Calculated properties

crystal & symmetry & system & theory & remark & result & experiment \\
\hline
CaCdMo$_{2}$O$_{8}$ & I$\bar{4}$, no. 82 & ε$_{biax}$ = -0.5% in the (100) plane & SevenNet-l3i5 (machine-learned potential) & - & E(ε) − E(0) 0.251 meV per atom; average in-plane stress (σ$_{xx}$ + σ$_{yy}$)/2 (tensile > 0) -0.602 GPa & - \\
InGaPAs & P3m1 & +0.5% biaxial strain in the (11-20) plane & PET-OMat-S+D3(BJ) (machine-learned potential) & - & E(ε) − E(0) 0.452 meV per atom; average in-plane stress (σ$_{xx}$ + σ$_{yy}$)/2 (tensile > 0) 0.619 GPa & - \\
O$_{6}$Pb$_{2}$TiZr & I4/m, no. 87 & ε$_{biax}$ = +1% in the (110) plane & PBEsol & - & cell volume per atom 13.1 Å^3/atom & - \\
ordered WS$_{1.5}$Se$_{0.5}$ & - & ultrathin sheet, biaxial strain ε$_{∥}$ = +2% & HSE06 & - & calculated bandgap energy 1.85 eV & - \\
CdSeTeZn & R3m, no. 160 & (10$\bar{1}$0) in-plane biaxial strain of -3.6%, no out-of-plane cell relaxation & HSE06+D3(BJ)-ATM & - & calculated bandgap energy 1.69 eV & - \\
S$_{3}$SeSnZr & P3m1, no. 156 & ε$_{biax}$ = -3.6% in the (0001) plane & MACE-MPA-0+D3(BJ) (machine-learned potential) & - & cell volume per atom 21.7 Å^3/atom & - \\
ordered Al$_{0.375}$Ga$_{0.625}$N & Pmm2, no. 25 & - & LDA & - & cell volume per atom 10.4 Å^3/atom & - \\
CdClInS$_{2}$ & P2/m, no. 10 & - & PBE & - & calculated minimum direct energy gap 0.780 eV & - \\
columbite O$_{2}$Ti & - & [001] axis strained uniaxially by +0.8% & PBE & - & lattice parameter a 4.568 Å; lattice parameter b 5.564 Å; lattice constant c 4.970 Å; D$_{calc}$ 4.199 g/cm3; nearest-neighbor distance averaged over all atoms 1.882 Å; shortest Ti–neighbor distance in the first coordination shell 1.882 Å & O2Ti (Pbcn): a = 4.531, b = 5.501, c = 4.906 Å (powder, on the paper's own axes); unstrained O2Ti (α-PbO2 type, orthorhombic, Pbcn): density 4350 kg/m³ (theoretical (X-ray) density) \\
CsRbMnHgF6 & P4/nmm & - & r2SCAN & doubtful: it includes the strain energy of another functional's geometry & energy relative to the F$\bar{4}$3m ordering -6.970 meV per atom & - \\
In2AlAsSb2 & Imm2 & +3.6% biaxial strain in the (100) plane & LDA & - & E(ε) − E(0) 22.46 meV per atom; average in-plane stress (σ$_{xx}$ + σ$_{yy}$)/2 (tensile > 0) 3.385 GPa & - \\
CuIn5Te8 & C2 & - & PBEsol & - & formation energy per atom -0.26 eV atom⁻¹ & - \\
GaSe & P63/mmc & +1% biaxial strain in the (11-20) plane & WC+SOC & - & density of states within about 0.2 eV of the Fermi energy 0.307 states/eV per atom & - \\
cubic BaO$_{3}$Zr & Pm$\bar{3}$m, no. 221 & at a pressure of 5 GPa & r2SCAN & without LO-TO splitting & highest phonon wavenumber at q = 0 (without LO–TO splitting) 532 1/cm & BaO3Zr (cubic perovskite, Pm-3m) at ambient pressure: highest zone-centre phonon 516 cm⁻¹ (single crystal, infrared reflectivity with Kramers-Kronig analysis) \\
HfO$_{8}$TiZr$_{2}$ & P$\bar{1}$, no. 2 & - & HSE06 & - & calculated minimum direct energy gap 4.038 eV & - \\
PtRu & P$\bar{6}$m2, no. 187 & ε$_{biax}$ = -3% in the (11$\bar{2}$0) plane & r2SCAN & - & lattice parameter a 2.723 Å; lattice constant c 4.273 Å; D$_{calc}$ 17.32 g/cm3; nearest-neighbor distance averaged over all atoms 2.664 Å; shortest Pt–neighbor distance in the first coordination shell 2.664 Å; distance from Pt to its farthest first-shell neighbor 2.872 Å & - \\